Computed values

Q: What does HSE03 give for a Sb(Pd) center in K₂PdBr₄ (potassium tetrabromopalladate) in P4/mmm (12.5% Sb substitution) (remark: doubtful)?
A: The calculated max. energy gap near EF is 1.107 eV.
In the lab, undoped K2PdBr4 (P4/mmm) shows an optical gap of 1.82 eV (single crystal, 8 K, optical absorption).

Q: What does r²SCAN give for a Sb(Se) center (13-fold site) in La₄Se₃O₄ in Amm2 (1 in every 9 substituted)?
A: The calculated max. energy gap near EF is 0.296 eV and the calculated gap between the highest occupied and lowest unoccupied levels is 0.000 eV.
Experimentally, undoped La4Se3O4 (Amm2) has a band gap of 1.9 eV (powder, diffuse reflectance).

Q: What does PBEsol give for LiAg₂Cd(110) surface in Fm3̄m (6.9 Å thin film)?
A: The WF is 4.04 eV.

Task: estimate the rev-vdW-DF2 result for a nanosheet of BiSbTa₂Se₈ (remark: doubtful: the cell and its end members may not have kept one structure).
Answer: ΔE_mix vs. isostructural 2D SbTaSe₄ and 2D BiTaSe₄ 1.937 meV atom⁻¹